DFT results

ScCu2GaO4 [P-3m1], at 3 GPa by GGA-PBEsol → lowest zone-center optical phonon frequency (negative if imaginary) 40.37 1/cm, one-third of the trace of the high-frequency dielectric tensor 6.107, directionally averaged long-wavelength refractive index 2.471
tetragonal AgSbO$_2$ [P4mm, No. 99] by DFT-LDA (remark: doubtful: it includes the strain energy of another functional's geometry) → formation energy from the elements -0.8 eV/atom
orthorhombic titanium monosilicide (TiSi) [Cmmm, No. 65] by DFT-LDA → lowest zone-center optical phonon frequency (negative if imaginary) 152.3 1/cm
hexagonal close-packed titanium by EAM (force field) → volume per atom 18 Å^3/atom; vs experiment: volume = 17.64 Å³/atom (diffraction)
cubic lead (Pb) [Im$\bar{3}$m, No. 229] by GGA-PBEsol → mean density of states in a window of roughly ±0.2 eV centred on E$_F$ 0.576 states/eV per atom, average Fermi velocity 13.47 10⁵ m/s
rhombohedral ordered In$_{0.75}$Ga$_{0.25}$Sb [R3m, No. 160] by GGA-PBE (remark: doubtful) → mean density of states in a window of roughly ±0.2 eV centred on E$_F$ 0.028 states/eV per atom
zavaritskite (BiOF) [P4/nmm] by HSE06@PBE → calculated E$_g$^dir 4.568 eV; vs experiment: band gap = 3.4 eV
tetragonal AlIn$_2$As$_3$ [I$\bar{4}$m2, No. 119] by PET-OMat-S (machine-learned potential) → volume per atom 27 Å^3/atom
tetragonal TaZrC$_2$ [P4/mmm, No. 123], -0.8% biaxial strain in the (001) plane by PET-MAD-S 1.6 (machine-learned potential) → volume per atom 12 Å^3/atom
trigonal Al$_2$LuScO$_6$ [P$\bar{3}$m1, No. 164], at 5 GPa by DFT-LDA → calculated E$_g$^dir 4.272 eV
rhombohedral Bi$_2$SnP$_2$I$_2$ [R3m, No. 160], at 1.5 GPa by DFT-LDA → volume per atom 27 Å^3/atom
tetragonal sodium disilicate (Na$_2$Si$_2$O$_5$) [P4/mmm, No. 123], +1% biaxial strain in the (100) plane, other dimensions held by HSEsol → calculated E$_g$ 2.7 eV
monoclinic AlSc$_2$YN$_4$ [Cm, No. 8], -1% biaxial strain in the (001) plane by SevenNet-l3i5 (machine-learned potential) → volume per atom 12 Å^3/atom
tetragonal lead titanate by DFT-LDA → one-third of the trace of the high-frequency dielectric tensor 7.121, directionally averaged long-wavelength refractive index 2.669, birefringence Δn (n$_e$ − n$_o$) -0.108; vs experiment: electronic permittivity = 6.25, refractive index = 2.75 (tetragonal, at 589 nm)
Rh2O3(II)-type indium oxide by GGA-PBE → calculated E$_g$ 0.8 eV; vs experiment: In2O3 (bixbyite, Ia-3): band gap = 2.93 eV
orthorhombic Sn$_8$AuPd [C222, No. 21] by WC (remark: doubtful: it includes the strain energy of another functional's geometry) → formation energy from the elements -0.2 eV/atom